In the lab, HfO2 (phase not stated) shows a band gap of 5.6 eV (approximate, gate dielectric). HfO2 [P42/nmc] was studied in r2SCAN, where its computed band gap equals 5.24 eV.
Experimentally, bulk Sb2S3 (Pnma) has a band gap of 1.7 eV (0 K). Within PBE+D3, a 2D sheet of rhombohedral Sb2S3 [No. 166] (3-layer slab) is found to have a computed band gap of 0.41 eV.
Within PBEsol, orthorhombic PtPdGe2(010) [No. 26] (12.3-Å-thick slab) is found to have a mean distance to the nearest neighbour of 2.465 Å, a distance between the film's outermost nuclei of 10.95 Å and a shortest distance between two atoms of 2.430 Å.
The (001) surface of YN [Fm-3m] (14.5 Å film) was studied in PBEsol, where its electron affinity equals 3.20 eV.
trigonal Si2CGe(11-20) [No. 156] (3.5-Å-thick slab) was studied in PBE+D3(BJ), where its ionization potential equals 4.57 eV.
Within PBEsol, monoclinic CoGe(100) [No. 12] (11.3-Å-thick slab) is found to have a work function of 4.56 eV.
rhombohedral GaBSb2(11-20) [No. 160] (4.0-Å-thick slab) was studied in PBEsol, where its surface energy equals 0.48 J/m².
Within PBE, a neutral O vacancy (site 4 of 4) in HfSn3O8 [P2/m] (24-atom cell, from the pure elements) is found to have a formation energy of 4.21 eV.
In experiments on bulk MgSiO3 (enstatite, Pbca), the band gap is 8.8 eV (300 K, normal-incidence specular reflectance). Within r2SCAN, a (11-20) slab of akimotoite (MgSiO3) (9.4-Å-thick slab) is found to have a computed band gap of 4.52 eV.
A Sb atom occupying a Si lattice site in tetragonal SiO2 [No. 140] (1 out of 8) was studied in PBE+D3(BJ), where its net spin moment of the cell equals 1 μB and its largest spin moment on one atom equals 0.254 μB.
Within LDA, a 2D sheet of rhombohedral Hf3S5Te [No. 146] (1 ML) is found to have an electron affinity of 5.26 eV.
In the lab, In0.6Ga0.4As (alloy, F-43m) shows a highest zone-centre phonon of 255 cm⁻¹ (far-infrared reflectivity). Within SevenNet-l3i5 (machine-learned potential), orthorhombic In3Ga2As5 [No. 44] (remark: without LO-TO splitting) is found to have a highest zone-center phonon frequency of 225 cm⁻¹.
Within PBE, triclinic SnGeSi2O8 [No. 1] is found to have a mean distance from Ge to its 4 nearest neighbours of 1.773 Å.
Within PBE+D3(BJ), Cl substituting for Se in ZrSSe [P3m1] (1 in 9) is found to have a substitution energy of -0.86 eV.
monoclinic MgZnCl4 [No. 7] was studied in PBEsol, where its mean electron effective mass equals 0.46 electron masses.
Experimentally, bulk GaSb (zinc blende, F-43m) has a band gap of 0.73 eV (300 K, direct). The (110) surface of zinc-blende GaSb [F-43m] (13.2 Å film) was studied in PBE, where its computed band gap equals 0.39 eV.